Zr<sub>3</sub>HfO<sub>8</sub> (space group P-42m, tetragonal), biaxial ε<sub>∥</sub> = -1%, (001) plane
functional: DFT (PBEsol)
total (electronic + ionic) dielectric constant: 42.8

AlZnLa<sub>6</sub>C<sub>2</sub> (space group P4/mmm, tetragonal)
functional: DFT (PBE)
density of states within about 0.2 eV of the Fermi energy: 1.050 states/eV per atom

YTaO4 (space group C2/m)
functional: DFT (PBEsol)
ΔH<sub>f</sub>: -3.29 eV/atom
experiment: YTaO4 (M' monoclinic, P2/c): formation enthalpy -2067 kJ/mol (powder, 298 K, oxide melt solution calorimetry with literature oxide enthalpies)

Al<sub>3</sub>PAs<sub>2</sub> (space group Cmc2<sub>1</sub>, orthorhombic)
functional: PBEsol+D3
hole effective mass (harmonic mean over directions): 0.336 m₀

chalcopyrite CuAlS2 (space group I-42d)
functional: PW91
theoretical direct gap E<sub>g</sub>,dir: 1.903 eV
experiment: band gap 3.49 eV (chalcopyrite)

PdPtRb<sub>4</sub>F<sub>12</sub> (space group R-3m, rhombohedral), under 6 GPa pressure
functional: PW91
electron effective mass m*: 3.27 m₀

TiGeO4 (space group P-421m)
functional: r2SCAN meta-GGA
unit-cell edge length a: 4.496 Å
cell parameter along the c axis: 5.885 Å
D<sub>calc</sub>: 5.152 g cm⁻³
average nearest-neighbour interatomic distance: 1.903 Å
shortest Ti–neighbor distance in the first coordination shell: 1.955 Å
longest Ti bond length in the first coordination shell: 1.961 Å

NaCs<sub>2</sub>SbCl<sub>6</sub> (space group P4/mmm, tetragonal), P4/mmm atomic arrangement with 33% mixed pairs
functional: HSEsol
remark: doubtful: it includes the strain energy of another functional's geometry
total energy with respect to the Fm-3m-ordered phase: 67.38 meV/atom

FeO (space group Fm-3m), +1.6% biaxial strain in the (111) plane
functional: r2SCAN meta-GGA
cell volume per atom: 9.8 Å^3/atom
experiment: unstrained FeO (Fm-3m): volume 10.12 Å³/atom (298 K, diffraction)

PtTe (space group Fm-3m, cubic)
functional: DFT (PBE)
remark: doubtful: it includes the strain energy of another functional's geometry
ΔH<sub>f</sub>: -0.17 eV/atom

MgZn2S2Se (space group P3m1)
functional: PET-OMAD-S+D3(BJ) (machine-learned potential)
Voigt–Reuss–Hill shear modulus: 24.80 GPa
polycrystalline Young's modulus (Hill): 66.43 GPa
elastic stiffness c11: 110.0 GPa
elastic stiffness c12: 51.90 GPa
elastic stiffness c13: 44.35 GPa
elastic stiffness c33: 118.1 GPa

RbKS3 (space group Cmc21)
functional: DFT (PBEsol)
cell volume per atom: 27.5 Å^3/atom

MoRe<sub>2</sub>O<sub>9</sub> (space group I4/mmm, tetragonal), I4/mmm atomic arrangement with 67% mixed pairs
functional: revPBE+U
density of states within about 0.4 eV of the Fermi energy: 0.192 states/eV per atom

W<sub>2</sub>NbS<sub>6</sub>, isolated sheet, under an in-plane biaxial strain of +1%
functional: DFT (PBEsol)
density of states within about 0.2 eV of the Fermi energy: 0.318 states/eV per atom
strain energy: 2.771 meV/atom
avg. in-plane σ<sub>2D</sub> (tension > 0): 1.595 N/m

Y<sub>2</sub>NF<sub>2</sub>Br (space group P-6m2, hexagonal)
functional: DFT (PBEsol)
theoretical band gap: 2.53 eV

Ru2FeBi (space group Fm-3m)
functional: r2SCAN meta-GGA
total magnetic moment per atom: 1.19 μ_B/atom

LaLuO3 (space group P3m1)
functional: HSE06@PBE
theoretical direct gap E<sub>g</sub>,dir: 6.417 eV
experiment: LaLuO3 (perovskite, Pnma): optical gap 5.6 eV

InP
functional: GW (G0W0@LDA)
theoretical direct gap E<sub>g</sub>,dir: 0.996 eV
experiment: band gap 1.34 eV (zincblende, 300 K, direct)

InAgSb<sub>2</sub> (space group C2/m, monoclinic)
functional: PET-OMAD-S (machine-learned potential)
lowest zone-centre optic mode frequency (negative when imaginary): -44.30 cm⁻¹

fluorite-type Ga<sub>2</sub>Pt (space group Fm-3m, cubic), biaxial ε<sub>∥</sub> = +1.6%, (001) plane
functional: DFT (PBE)
theoretical band gap: 0.00 eV
experiment: unstrained Ga2Pt (CaF2 type, Fm-3m): band gap 0 eV (a metal, no gap)

magnetite (Fe<sub>3</sub>O<sub>4</sub>)
functional: DFT-LDA
remark: not the ground state
total magnetic moment per atom: 1.98 μ_B/atom
experiment: saturation moment per atom 0.6 μB (spinel)

WNb (space group Cmmm, orthorhombic)
functional: r2SCAN meta-GGA
density of states within about 0.2 eV of the Fermi energy: 0.644 states/eV per atom
average Fermi velocity: 7.268 10⁵ m/s
Voigt–Reuss–Hill shear modulus: 72.16 GPa
polycrystalline Young's modulus (Hill): 197.1 GPa

AlInNAs (space group R3m, rhombohedral), in the unit cell of InGaNAs
functional: DFT (PBE)
remark: doubtful
average Fermi velocity: 3.679 10⁵ m/s

Al<sub>2</sub>NbCs<sub>3</sub>C<sub>3</sub> (space group P-62m, hexagonal), [1-100], [11-20] shear strain component = +2.25%
functional: DFT (PBE)
strain energy: 0.892 meV/atom
tangential stress: 0.627 GPa

MnP-type NiGe, uniaxially strained by -1.6% along [100]
functional: DFT (PBEsol)
longest Ni bond length in the first coordination shell: 2.789 Å
mean strain normal to the load axis: 0.606 %

FeNiLuO<sub>4</sub> (space group R3m, rhombohedral)
functional: DFT (PBE)
largest on-site spin moment: 2.765 μ_B

LaSc2N3 (space group P-3m1)
functional: PET-OMat-S (machine-learned potential)
elastic stiffness c44: 104.0 GPa

Ga<sub>3</sub>In<sub>4</sub>As<sub>7</sub> (space group R3m, rhombohedral), R3m atomic arrangement with 29% mixed pairs
functional: SevenNet-l3i5 (machine-learned potential)
remark: without LO-TO splitting
highest phonon wavenumber at q = 0 (without LO–TO splitting): 228 cm⁻¹

PdPtNb<sub>6</sub> (space group P4/mmm, tetragonal)
functional: r²SCAN+rVV10
density of states within about 0.2 eV of the Fermi energy: 0.975 states/eV per atom

bcc In
functional: DFT (PBE)
density of states at the Fermi level: 0.506 states/eV per atom

NbZrN<sub>2</sub> (space group R-3m, rhombohedral)
functional: PET-OMAD-S (machine-learned potential)
cell volume per atom: 11.1 Å^3/atom

Al<sub>2</sub>CoRu (space group P4/mmm, tetragonal)
functional: r2SCAN meta-GGA
ΔH<sub>f</sub>: -0.64 eV/atom